| Compound | Space group | Case | Theory | Remark | Result | expt. |
|---|---|---|---|---|---|---|
| Zr<sub>2</sub>Co<sub>2</sub>Au | P4/mbm | Co<sub>Zr</sub><sup>0</sup>, 30-atom cell, from the pure elements | AM05 | doubtful: it includes the strain energy of another functional's geometry | formation energy E<sub>f</sub> 2.40 eV | - |
| SrRhGeSi<sub>2</sub> | I4mm | - | HSE12 | - | near-Fermi-level density of states (DOS, window half-width ≈ 0.4 eV) 0.309 states/eV per atom | - |
| La<sub>2</sub>CoSi | R3m | (11-20)-oriented surface, 10.1 Å film | SevenNet-l3i5 (machine-learned potential) | - | specific surface energy 0.90 J m-2 | - |
| hexagonal perovskite Ba<sub>5</sub>Nb<sub>4</sub>O<sub>15</sub> | - | Ca<sub>Nb</sub> (3-fold site), 1 in 4 | HSE06 | - | ΔE<sub>sub</sub> 7.63 eV | - |
| YTaO<sub>4</sub> | I4<sub>1</sub>md | - | sX-LDA | - | computed minimum direct energy gap 4.776 eV | YTaO4 (C2/c): band gap 5.0 eV (transmittance) |
| In2Ga4P3Sb3 | P3m1 | Al substituting for Ga (next to 3 P and 1 Sb), 6.25% Al | r²SCAN | - | lattice parameter a 4.199 Å; cell parameter along the c axis 20.71 Å; average bond length at the dopant site (4 nearest neighbors) 2.543 Å; volumetric strain based on volume per atom 0.021 % | - |
| PdAgSn2 | P-3m1 | (10-10) surface, 10.8 Å film | r²SCAN | - | near-Fermi-level density of states (DOS, window half-width ≈ 0.2 eV) 0.530 states/eV per atom | - |
| Ta<sub>5</sub>RhPt<sub>4</sub> | P4/mmm | V<sub>Pt</sub><sup>0</sup> (site 2 of 2), 40-atom cell, from the pure elements | PET-OMAD-S (machine-learned potential) | - | formation energy E<sub>f</sub> 3.42 eV | - |
| V<sub>3</sub>SnGe<sub>5</sub> | C2 | - | PBEsol | - | cell volume per atom 15.1 Å³/atom | - |
| BiSbSeTe<sub>2</sub> | R3m | isolated sheet, 1 layer | PBEsol+D3(BJ) | - | harmonic mean of the directional hole effective masses 0.379 m0 | - |
| Mg<sub>2</sub>Sc<sub>2</sub>Ag<sub>3</sub> | R-3m | - | r2SCAN+SOC | - | formation energy from the elements -0.18 eV/atom | - |
| PtNb2S4Se2 | C2/m | sheet, 2 layers | LDA | - | work function Φ 5.51 eV | - |